DFT results

MACE-MPA-0 (machine-learned potential) predicts that NbTaN2 (P-3m1) has an incompressibility of 394 GPa. PBEsol predicts that MgCuSe2 (Pmn21) has a density of 4.464 g/cc, an average nearest-neighbour interatomic distance of 2.410 Å, a unit cell dimension a of 4.006 Å, a b-axis lattice constant of 6.983 Å, a unit-cell parameter c of 6.537 Å and an avg. NN distance at the Cu site (4 neighbors) of 2.375 Å. SevenNet-l3i5 (machine-learned potential) gives Hf2ZrTiO8 (P-42m) ((001) biaxial strain, ε = -3%) a strain energy of 25.07 meV per atom and an average in-plane stress (σ_xx + σ_yy)/2 (tensile > 0) of -12.53 GPa. PBEsol gives Hf3VO8 (Cmmm) (on the lattice of Hf3ZrO8) (remark: doubtful) a DOS near E_F (about ±0.4 eV) of 0.216 states/eV per atom and a spin polarization near the Fermi level of 99.57 %. HSE03 predicts that SnSiO4 (Cmmm) has a calculated bandgap of 3.73 eV. PET-OMAD-S (machine-learned potential) predicts that hexagonal perovskite cesium magnesium chloride ((0001) biaxial strain, ε = -1.5%) has a volume of 26.9 Å³/atom. PET-OMat-S (machine-learned potential) gives Na2NiCoAs2 (P-4m2) a volume of 18.1 Å³/atom. PBE predicts that Ba2CuO2Te (P4/mmm) ([001] axis strained uniaxially by -0.5%) has a DOS near E_F (about ±0.2 eV) of 0.403 states/eV per atom, a strain energy of 0.145 meV per atom and a σ (uniaxial, tension positive) of -0.343 GPa. When AlCu (C2/m) is measured, the volume is 14.03 Å³/atom (diffraction). vdW-DF-cx gives AlCu (P4/mmm) a volume of 13.4 Å³/atom. Experiment gives HfO2 (P21/c) a shear modulus of 109.2 GPa (powder, sonic resonance at room temperature). Experiment gives HfO2 (phase not stated) a Young's modulus of 220 GPa. CHGNet 0.3.0 (machine-learned potential) gives rutile HfO2 (P42/mnm) a Hill shear modulus of 84.34 GPa, a polycrystalline Young's modulus (Hill) of 223.9 GPa, a single-crystal elastic constant C11 of 267.7 GPa, a single-crystal elastic constant C12 of 188.8 GPa, a single-crystal elastic constant C13 of 165.5 GPa and a single-crystal elastic constant C33 of 381.2 GPa. Experimentally, unstrained KCdSb (tetragonal, P4/nmm) has a = 4.778, c = 8.277 Å (powder XRD). PBEsol gives KCdSb (P4/nmm) ((001) biaxial strain, ε = +1%) a unit cell dimension a of 4.836 Å, a unit-cell parameter c of 8.095 Å, a density of 4.795 g/cc, an average nearest-neighbour interatomic distance of 3.162 Å, a smallest first-neighbour distance of antimony of 2.957 Å and a longest Sb bond length in the first coordination shell of 2.957 Å. vdW-DF-cx gives TaMo3As4 (Cmc21) (strained +4.5% in shear between [001] and [010]) a DOS near E_F (about ±0.4 eV) of 0.594 states/eV per atom.